Computed values

formula  space group  case  theory  result  experimental value
MgSr  Pm-3m  -  GGA-PBEsol  calculated band gap E$_g$ 0.00 eV  -
zinc-blende GaSb  F-43m  +3% uniaxial strain along [111]  MACE-MPA-0 (machine-learned potential)  mean atomic volume 30.4 Å³/atom  -
WVNbS$_8$  Cm  -  r2SCAN+D3(BJ)  d$_{min}$(V–first shell) 2.002 Å; maximum first-shell bond length around vanadium 2.406 Å  -
Al4P3As  Pmm2  -  PET-MAD-S 1.6 (machine-learned potential)  lowest zone-centre optic mode frequency (negative when imaginary) 103.8 cm⁻¹  -
LiVAsO5  Pnma  ε_[100] = +1.5%, uniaxial  GGA-PBE  unit-cell parameter a 7.804 Å; lattice parameter b 6.511 Å; lattice constant c 7.528 Å; volumetric mass density 3.695 g/cc; mean nearest-neighbor separation 1.742 Å; d$_{min}$(Li–first shell) 2.049 Å  LiVAsO5 (Pnma): a = 7.592, b = 6.471, c = 7.422 Å (diffraction, on the paper's own axes)
In$_4$N$_3$As  Pmm2  -  PET-OMAD-S (machine-learned potential)  mean atomic volume 18.0 Å³/atom  -
Sn$_3$C$_2$Ge  P3m1  at 8 GPa  GGA-PBE  mean atomic volume 18.6 Å³/atom  -
Sn$_3$Ge$_4$Si$_3$  Cm  -  GGA-PBEsol  unit-cell parameter a 21.40 Å; lattice parameter b 4.147 Å; lattice constant c 5.856 Å; volumetric mass density 4.857 g/cc; mean nearest-neighbor separation 2.460 Å; interaxial angle β in the conventional cell 105.9 degrees  -